Compound, Symmetry, System, experimental value, Functional, Theoretical E_g [eV]
orthorhombic silicon disulfide, Ibam, -1.5% [100] uniaxial strain, -, rVV10, 2.42
BaAg2TiF8, P2/m, at 2 GPa, -, r2SCAN, 2.03
ZrNb2Pt, P42/mmc, -, -, HSE06, 0.00
Zn3HgS3Se, R3m, -, -, HSE06, 1.76
Li2RbCsBr2Cl2, Amm2, -, -, DD-RSH-CAM, 7.81
SnBa4P, P4/mmm, keeping the Sr4SnP lattice, -, HSE12+SOC, 0.00
KAlO2 (potassium aluminate), Pna21, -, -, PBEsol, 3.94
HgCu2SiSeS2Te, Cm, "-1.5% strain along [100], no Poisson relaxation", -, HSE06, 1.21
TlLiO, R-3m, -, -, vdW-DF3-opt1, 1.61
cubic titanium(IV) sulfide, Fd-3m, [110]–[001] shear strain: +4.5%, "unstrained TiS2 (C6, P-3m1): optical gap 0.7 eV (298 K, Ti1+xS2, x near 0)", HSE06, 0.00
Ba (barium metal), Im-3m, (001)-plane biaxial strain: -1.5%, "unstrained Ba (Im-3m): band gap 0 eV (a metal, no gap)", HSE06, 0.00
GaMg3N, Pm-3m, -, -, HSE06, 0.00
ScGe2TaO8, I-4, -, -, B3LYP, 5.49
Sc4Sb2AsTe, Cmmm, -, -, WC, 0.00
Sn2Rh, I4/mcm, -, "band gap 0 eV (C16, a metal, no gap)", r2SCAN, 0.00
HfZnN2, I-42d, -, -, r2SCAN, 2.56